Calculations on PtNi (space group R-3m) (+0.5% biaxial strain in the (11-20) plane) with r²SCAN+rVV10 yield a magnetic moment of 0.56 μB/atom. As measured, unstrained Ni0.5Pt0.5 (alloy, Fm-3m) has a saturation moment per atom of 0.22 μB (average moment per atom). With DFT-PBEsol, we obtain for Ba3CoO6 (space group #12) (on the lattice of Ba3IrO6) a magnetic moment of 0.30 μB/atom. Calculations on CaFe2Si2N (space group I4/mmm) with MS2 yield a magnetic moment of 0.50 μB/atom. With DFT-PBEsol, we obtain for Mn2FeCoNi8 (space group #69) (remark: not the ground state) a magnetic moment of 0.97 μB/atom. Calculations on VAu (space group #129) (on the lattice of TiAu) with DFT-PBEsol yield a magnetic moment of 0.33 μB/atom. With DFT (LDA), we obtain for FeIr3 (space group #123) (+2.25% biaxial strain in the (001) plane) a magnetic moment of 0.00 μB/atom. With DFT-HSE06, we obtain for inverse spinel ferroferric oxide (at 5 GPa) (remark: doubtful: the run may have ended in a false, metastable or unconverged electronic or spin state) a magnetic moment of 2.00 μB/atom. Measurements on Fe3O4 (spinel, Fd-3m) at ambient pressure find a saturation moment per atom of 0.6 μB. Calculations on CrTiAs2 (space group #164) with DFT-r2SCAN yield a magnetic moment of 0.00 μB/atom. Calculations on Mn2SnS4 (space group Cmmm) (+0.75% shear strain between [010] and [100]) with OFR2 yield a magnetic moment of 0.00 μB/atom. With PBEsol+SOC, we obtain for BaZrCo2 (space group P4/mmm) a magnetic moment of 0.25 μB/atom. Calculations on CoNi2In3 (space group P4/mmm) with DFT-HSE06 yield a magnetic moment of 0.28 μB/atom. Calculations on Ti3Mg2 (space group #166) with WC yield a magnetic moment of 0.40 μB/atom. With DFT-r2SCAN, we obtain for VMn2Ga (space group #139) (remark: doubtful) a magnetic moment of 1.11 μB/atom. As measured, VMn2Ga (L2_1, Fm-3m) has a saturation moment per atom of 0.415 μB. Calculations on MnFeInGa (space group Pmmm) (-1% biaxial strain in the (010) plane) with DFT-r2SCAN yield a magnetic moment of 1.49 μB/atom. With PBEsol+SOC, we obtain for Ta2MnVPt4 (space group Cmmm) a magnetic moment of 0.28 μB/atom. With PBEsol+SOC, we obtain for Mg2Co3Ga (space group #166) (+1% biaxial strain in the (0001) plane) a magnetic moment of 0.63 μB/atom. Calculations on NbCoNiSi2 (space group F222) with HISS yield a magnetic moment of 0.41 μB/atom. With DFT-r2SCAN, we obtain for Sm2ZnAl (space group Cmmm) a magnetic moment of 2.96 μB/atom. With LDA+SOC, we obtain for MnCo4Al2In (space group #47) a magnetic moment of 0.54 μB/atom. With MS1, we obtain for W3Co (space group Pm-3n) a magnetic moment of 0.48 μB/atom. Calculations on Zn5NiO6 (space group #12) with DFT-HSE06 yield a magnetic moment of 0.17 μB/atom. With MVS, we obtain for GdCuMnGe2 (space group #119) a magnetic moment of 2.18 μB/atom. With r²SCAN+D3(BJ), we obtain for CuSiSO2 (space group #26) (at 4 GPa) (remark: doubtful: the k-mesh, or the interpolation on it, may be too coarse) a magnetic moment of 0.08 μB/atom. Calculations on Zr2Co2Ag (space group #71) (-0.75% biaxial strain in the (001) plane) with DFT-PBEsol yield a magnetic moment of 0.00 μB/atom.